Simulation summary

compound  symmetry  system  experiment  functional  result
La3GaC  Pm-3m  -  -  PBEsol+U  density of states within about 0.2 eV of the Fermi energy 0.783 states/eV per atom
AlN  Fm3̄m, No. 225  applied [110]–[001] shear of +3.6%  AlN (F-43m): smallest direct gap 5.93 eV (film, spectroscopic ellipsometry)  hybrid DFT (HSE06)  calculated Eg^dir 7.032 eV
Sr₂LaTaSe₆  R3̄, No. 148  -  -  TPSSh  calculated electronic band gap 1.34 eV
Li₄AgAu₃Se₄  C2/m, No. 12  lattice parameters set to Li₄AgAu₃S₄ values  -  WC  calculated electronic band gap 0.98 eV